Calculated properties

We ran HSE06@PBE on double perovskite Ba₂YNbO₆ and found that its calculated Eg (direct) is 4.825 eV. In the lab, it shows a band gap of 3.8 eV (powder, diffuse reflectance).
We ran PBE0 on t-ZrO₂ (+2% [110] uniaxial strain) and found that its calculated Eg (direct) is 6.407 eV. Experiment gives ZrO2 (tetragonal, P42/nmc) a smallest direct gap of 5.87 eV (film, nanostructure, 5 nm layers in Al2O3 nanolaminate, Al2O3 absorption subtracted, optical transmission and reflection).
We ran DFT-PBEsol on ordered Ge₀.₅Si₂.₅N₄ (space group Pm) (+1.5% equibiaxial strain in (001)) and found that its calculated Eg (direct) is 3.976 eV.
When ordered GaTe₀.₂₅Se₀.₂₅S₀.₅ (space group P3m1) (+1.6% equibiaxial strain in (0001)) is calculated with HSE06@PBE, the calculated Eg (direct) is 0.862 eV.
We ran DFT-PBEsol on ordered Mg₀.₃₇₅Zn₀.₆₂₅O (space group Pm) and found that its calculated Eg (direct) is 1.423 eV.
We ran DFT-PBEsol on HfGeSiN₄ (space group I2₁2₁2₁) and found that its calculated Eg (direct) is 2.921 eV.
We ran PBE0@PBE on K2SeBr6 (space group Fm-3m) (-1% biaxial strain in the (001) plane) and found that its calculated Eg (direct) is 3.622 eV.
When ordered MgSe₀.₂₅Te₀.₇₅ (space group Cm) ((001) plane strained biaxially by +3%, remaining dimensions unchanged) is calculated with B3LYP, the calculated Eg (direct) is 3.012 eV.
We ran SCAN on LaScB₂S₆ (space group R-3) and found that its calculated Eg (direct) is 2.422 eV.
We ran HSE06@PBE on Ga₃P₂As (space group P3m1) (+0.75% [0001] uniaxial strain) and found that its calculated Eg (direct) is 2.263 eV.
When ordered Mg₀.₂₅Zn₀.₇₅O (space group Pm) (at p = 6 GPa) is calculated with GW (G0W0 from PBE), the calculated Eg (direct) is 2.617 eV. Measurements on Mg0.25Zn0.75O (alloy, P63mc) find a band gap of 3.83 eV (film, optical absorption).
We ran hybrid DFT (HSE06) on baddeleyite TiO₂ and found that its calculated Eg (direct) is 3.873 eV. As measured, TiO2 (anatase, I41/amd) has a smallest direct gap of 3.5 eV.
We ran vdW-DF-cx on ScCu₃Se₃ (space group R-3) ((0001) plane strained biaxially by +3%, remaining dimensions unchanged) and found that its calculated Eg (direct) is 1.053 eV.
When a two-dimensional crystal of ScAsSe₂Te (keeping the ScSbSe₂Te lattice) is calculated with DFT-PBE, the calculated Eg (direct) is 0.342 eV.
When zinc-blende GaAs (space group F-43m) (-1% [001] uniaxial strain) is calculated with HSE06@PBE, the calculated Eg (direct) is 0.755 eV. When unstrained GaAs (cubic, F-43m) is measured, the band gap is 1.42 eV (direct).
When HfSnTe2Se2 (space group C2) (+0.75% uniaxial strain along [100]) is calculated with hybrid DFT (HSE06), the calculated Eg (direct) is 1.039 eV.